DFT results

Q: What does PBEsol give for tetragonal Sr2Rh2GeSi (P4mm)?
A: The density of states within about 0.2 eV of the Fermi energy is 0.528 states/eV per atom.

Q: What does MACE-MPA-0 (machine-learned potential) give for rhombohedral intermetallic Ti2Ni5 (R-3m)?
A: The VRH shear modulus G is 42.32 GPa, the polycrystalline Young's modulus (Hill) is 117.0 GPa, the elastic stiffness constant C11 is 246.9 GPa, the elastic stiffness constant C12 is 111.3 GPa, the elastic stiffness constant C13 is 110.6 GPa and the elastic stiffness constant C33 is 351.7 GPa.

Task: estimate the HSE06 result for monoclinic intermetallic CoCu6Al7 (P2/m) (+0.75% biaxial strain in the (001) plane).
Answer: average volume per atom 12.9 Å³ per atom

Q: What does WC give for tetragonal neptunium silicide NpSi3 (P4/mmm) (+2.4% biaxial strain in the (001) plane)?
A: The density of states within about 0.4 eV of the Fermi energy is 1.149 states/eV per atom and the largest local magnetic moment (spin contribution) is 2.526 Bohr magnetons.

Task: estimate the MGGAC result for HfGa2F8 (C2/m).
Answer: CBM effective mass 1.12 m_0

Q: What does r2SCAN+rVV10 give for Hf4Ir3Au (Pm)?
A: The density of states within about 0.2 eV of the Fermi energy is 0.604 states/eV per atom.

Q: What does mTASK give for monoclinic C6H4N2O (P21/c) (at 1 GPa) (remark: doubtful)?
A: The CBM effective mass is 7.42 m_0.

Task: estimate the r2SCAN result for tetragonal intermetallic YPd5Al4 (P4/mmm) (+0.75% uniaxial strain along [100]) (remark: doubtful: the k-mesh, or the interpolation on it, may be too coarse).
Answer: strain energy 0.324 meV per atom and stress along the uniaxial loading direction (positive for tension) 0.861 GPa

Q: What does PBE0@PBE give for tetragonal strontium calcium zirconium oxide SrCaZr2O6 (I-42m)?
A: The calculated bandgap energy is 6.40 eV.

Q: What does r2SCAN give for rhombohedral CuTePSe (R3m)?
A: The calculated E_g^dir is 0.202 eV.

Task: estimate the r2SCAN result for trigonal magnesium cadmium mercury telluride MgCd2HgTe4 (P3m1) (P3m1 order with 40% unlike pairs).
Answer: average volume per atom 35.0 Å³ per atom

Task: estimate the r2SCAN result for hexagonal intermetallic YAuPb (P63/mmc) (on the lattice of YCuPb).
Answer: calculated bandgap energy 0.00 eV

Task: estimate the GW (G0W0@PBE) result for Si2GeO6 (C2).
Answer: calculated E_g^dir 8.055 eV

Q: What does HSE06 give for spinel CdIn2O4 (Fd-3m) (at 4 GPa)?
A: The a is 9.132 Å, the density is 7.082 g/cm^3 and the avg. NN distance r_NN is 2.172 Å.
When CdIn2O4 (Fd-3m) at ambient pressure is measured, a = 9.166 Å (diffraction). When CdIn2O4 (spinel, Fd-3m) at ambient pressure is measured, the density is 6.92 g/cm³ (powder).

Task: estimate the RPA@r2SCAN result for Pd3Al (I4/mmm).
Answer: E_form -0.62 eV per atom

Q: What does WC give for Mg2Hg4SSe5 (P3m1)?
A: The calculated bandgap energy is 0.00 eV.